[r2SCAN+rVV10] TaWMo2Se8 (Pmm2, #25), I replacing Se (I_Se) (next to 1 Mo and 2 W), 1 in 16: electronic density of states near the Fermi level (within about 0.4 eV) = 0.234 states/eV per atom
[PBEsol] In3Ga3AsP5 (Cm, #8): calculated bandgap = 0.41 eV
[r2SCAN+rVV10] TaS2 (R-3m, #166), freestanding sheet, 2 layers: electron work function = 5.17 eV [expt.: TaS2 (P63/mmc): work function 5.6 eV]
[LDA] tetragonal WSi2(110) surface, 9.1 Å film (remark: doubtful: it includes the strain energy of another functional's geometry): surface energy = 2.71 J m⁻²
[PBE] MgPbHfTiO6 (R3m, #160): mean high-frequency relative permittivity = 5.580
[PBEsol] LiCu2F5 (Cmcm, #63): total magnetic moment per atom = 0.25 Bohr magnetons per atom
[PBE] CoCu (P-6m2), (11-20) surface, 5.0 Å film: electron work function = 4.40 eV
[r2SCAN] CoNiGeSi (Pmc2_1, #26): electronic density of states near the Fermi level (within about 0.2 eV) = 0.300 states/eV per atom
[r2SCAN+D3(BJ)-ATM] Li2ClF (P4/mmm, #123): calculated bandgap = 7.30 eV
[optB88-vdW] PdSi (P213), (001) surface, 9.8 Å film: electron work function = 4.75 eV
[r2SCAN] CrF3 (R-3c, #167): maximum site-projected spin moment = 2.863 μB [expt.: ordered moment 3 μB (rhombohedral VF3 type, for Cr, neutron diffraction)]
[SevenNet-0 (machine-learned potential)] HfAl3 (C2/m, #12), neutral vacant Al site (Va_Al) (site 1 of 3), 32-atom cell, Al-rich: E_form = 1.54 eV